First-principles data

Crystal; Symmetry; System; observed; Method; Computed bandgap [eV]
Na4Au2PAs; Amm2; -; -; HISS; 0.92
Sc2AlHg; Fm-3m; -; -; WC; 0.00
FeNi3Al4; P4/mmm; -1.2% biaxial strain in the (100) plane; -; GGA-PBEsol; 0.00
InGaPAs; Pmm2; -; -; TASK; 1.39
GaAl2N3; I4/mmm; +1.6% biaxial strain in the (001) plane, other dimensions held; GaAl2N3 (alloy, P63mc): band gap = 4.87 eV (film, optical transmittance and reflectance); HSE06; 3.79
SrO2; Cmcm; -3% uniaxial strain along [100]; -; B3LYP; 4.74
SrInSn4; C2/m; -; -; GGA-PBEsol; 0.00
V2ZrN; Cmmm; -; -; GGA-PBEsol; 0.00
TiSi; Cmcm; -; TiSi (Pnma): band gap = 0 eV (metallic, no gap); N12-SX; 0.00
Y4Se3SCl4; Fmm2; +2.25% shear strain between [100] and [001]; -; DSH; 4.20
MgZn3SSe3; P3m1; -; -; DD-RSH-CAM; 3.37
InSeF; C2/m; -; -; HSE06+D3(BJ); 1.98
wurtzite BeO; -; +3.6% uniaxial strain along [1-100]; unstrained BeO (P63mc): band gap = 10.6 eV; revM11; 15.37
NaLuO2; P6_3/mmc; at 6 GPa; -; HSE06; 5.63
RbAgC2; P4/mmm; on the lattice of KAgC2; -; HSE06; 3.46
Pb5SnS4Se2; P-3m1; +1.2% biaxial strain in the (11-20) plane; -; HSE06; 0.59
In2GaAs3; P3m1; -; -; HSE06; 0.36
Nb4Au3; P6/mmm; -; -; HSE06; 0.00
Al5P2As3; I-4m2; +1% biaxial strain in the (110) plane; -; HSE06; 2.00
K2HfCl2I4; C2/m; +1.2% uniaxial strain along [001]; -; HSE06; 3.04
CsRbZn2P2; P-3m1; -; -; GW (G₀W₀@r2SCAN); 1.38
BaAl2Cd2; I4/mmm; -; -; LDA; 0.00
BaGa2Se2Te2; Cccm; -; -; PBE0; 2.53
CdZn2Se3; Imm2; at 1 GPa; -; LDA; 0.91
WNb; Fd-3m; on the lattice of TaNb; -; HSE06; 0.00
TaNb2VN4; P3m1; -; -; GGA-PBEsol; 0.00
Ca2NH; R3m; -; -; LDA; 2.00
W3Te5O; Cm; -; -; PBE0-1/3; 2.31
ZrNbMo2N4; Pmm2; -; -; WC; 0.00
MgAl2O4 spinel; Fd-3m; -; -; HSE06; 7.21
scheelite SrWO4; I4_1/a; -0.75% uniaxial strain along [110]; -; HISS; 6.85
TlNbOBr4; C2; at 2 GPa; -; SCAN+rVV10; 1.16